Calculated properties

At the r2SCAN+rVV10 level, ordered BiOI0.2Cl0.8 in P4/ncc, no. 130 shows a formation energy of -1.40 eV/atom.
At the r2SCAN+U level, Lu2CrTaO7 in P4_122, no. 91 shows a bulk modulus of 177 GPa.
At the r2SCAN meta-GGA level, LiBO2 in R-3c shows a volume of 9.0 Å³/atom. Experimentally, LiBO2 (P21/c) has a volume of 9.26 Å³/atom (diffraction).
According to r2SCAN meta-GGA, the (010) facet of PtTiO4 in Cmmm, no. 65 has a surface energy of 1.26 J/m2.
According to DD-r2SCANH with spin-orbit coupling, ordered Ga0.5Al0.5N in Pmn2_1, no. 31 has a computed band gap of 4.80 eV.
At the r2SCAN meta-GGA level, the (011) facet of HfPo2O6 in Immm, no. 71 (remark: perhaps lowered by a distortion) shows a surface energy of 0.71 J/m2.
According to r2SCAN meta-GGA, MgHf2N3 in Cmmm has a density of 10.46 g/cm³, an energy above competing phases of 3 meV/atom, a cohesive energy of 6.57 eV/atom and a states at Fermi level of 0.15 per eV per atom.
According to r2SCAN meta-GGA, Sn2Ge in I41/amd has a computed band gap of 0.00 eV.
According to r2SCAN meta-GGA, CuGaAl4Se8 in P-42m, no. 111 has a computed least direct gap of 1.42 eV.
At the r2SCAN, from the Fermi surface level, In3S4 in R-3m, no. 166 shows a mean plasma frequency of 3.37 eV.
According to GGA-PBEsol, Au3ZnGa3 in R3m, no. 160 has a density of 11.63 g/cm³, an energy above competing phases of 83 meV/atom and a states at Fermi level of 0.33 per eV per atom.
According to r2SCAN+rVV10, K11Bi5O12 in P1 has a formation energy of -1.47 eV/atom.
At the r2SCAN+D4 level, ZrTiTe4 in P-3m1 shows a formation energy of -0.94 eV/atom.
At the r2SCAN meta-GGA level, Sn4O7 in P21/c shows a magnetic moment of 0.00 μB/atom.
At the HSE06 hybrid DFT level, germanium diselenide in I-42d, no. 122 shows a computed least direct gap of 2.81 eV, a computed band gap with spin-orbit coupling of 2.57 eV, a density of 4.45 g/cm³ and an energy above competing phases of 25 meV/atom. Experimentally, GeSe2 (P21/c) has a band gap of 2.5 eV (crystalline). Experimentally, GeSe2 (amorphous) has an optical gap of 2.24 eV (298 K, approximate). Experimentally, GeSe2 (orthorhombic) has a density of 4.345 g/cm³.
According to r2SCAN meta-GGA, the (210) facet of indium monotelluride-II (remark: perhaps lowered by a distortion) has a surface energy of 0.29 J/m2.
According to Boltzmann equation in PET-MAD, on a structure that the potential relaxed and DFT didn't, CsAlSiO4 in Pna2_1, no. 33 (temperature: 300) has a mean lattice thermal conductivity at 300 K by the Boltzmann equation in a learned potential of 1.86 W/(m K), a lattice thermal conductivity in its best direction at 300 K by the Boltzmann equation in a learned potential of 2.50 W/(m K), a lattice thermal conductivity in its worst direction at 300 K by the Boltzmann equation in a learned potential of 0.92 W/(m K), a ratio of the best direction's lattice thermal conductivity to the worst's at 300 K by the Boltzmann equation in a learned potential of 2.72, a mean lattice thermal conductivity with one isotope of each element at 300 K by the Boltzmann equation in a learned potential of 1.86 W/(m K) and a mean width of the phonons, as a share of their frequency, at 300 K by the Boltzmann equation in a learned potential of 5.20 %.
At the r2SCAN meta-GGA level, beta-potassium silanide shows a volume of 15.8 Å³/atom. In experiments on it, the volume is 16.26 Å³/atom (diffraction).
According to derived from displacements and Berry phases for the dielectric response (r2SCAN+U), FeV3O8 in P1, no. 1 has a mean frequency of the polar vibrations of 228 cm⁻¹.
At the r2SCAN meta-GGA level, GaAl2C in P-3m1, no. 164 shows a bulk modulus of 112 GPa.
At the HSE06 hybrid DFT level, Tl2InTaSe4 in I-42m, no. 121 shows a computed band gap of 2.26 eV.
At the r2SCAN meta-GGA level, CaSiN2 in I-42d shows a density of 3.33 g/cm³, an energy above competing phases of 17 meV/atom and a cohesive energy of 5.51 eV/atom.
At the r2SCAN+rVV10 level, Cs2GeTe3 in C2/m, no. 12 shows a formation energy of -0.80 eV/atom.
According to r2SCAN meta-GGA, Ba3Zn2Ga4 in P-62m, no. 189 has a volume of 28.7 Å³/atom.
According to r2SCAN+rVV10, lutetium oxyselenide in P6_3/mmc, no. 194 has a formation energy of -3.41 eV/atom.
According to B3LYP, TiO2 in C2/m has a computed least direct gap of 4.56 eV, a density of 3.06 g/cm³ and an energy above competing phases of 83 meV/atom. In experiments on TiO2 (anatase, I41/amd), the smallest direct gap is 3.98 eV (experiment quoted from earlier work). In experiments on TiO2 (phase not stated), the density is 4.1 g/cm³.
At the r2SCAN meta-GGA level, RbTe2O6 in P63mc shows a lattice thermal conductivity in its best direction at 300 K by the Boltzmann equation in r2SCAN of 1.45 W/(m K).
According to r2SCAN+D4, Hg2Se in Cmcm, no. 63 has a density of 9.60 g/cm³ and an energy above competing phases of 45 meV/atom.
At the r2SCAN meta-GGA level, TaOBr3 in P21/m shows an energy above competing phases of 7 meV/atom.
According to r2SCAN meta-GGA, SrAl4 in I4/mmm, no. 139 has a bulk modulus of 57 GPa.
At the HSE06 hybrid DFT level, Li2YScC2 in R3m, no. 160 shows a computed least direct gap of 1.56 eV.
At the r2SCAN meta-GGA level, Ti4N3 in R-3m, no. 166 shows a formation energy of -1.73 eV/atom.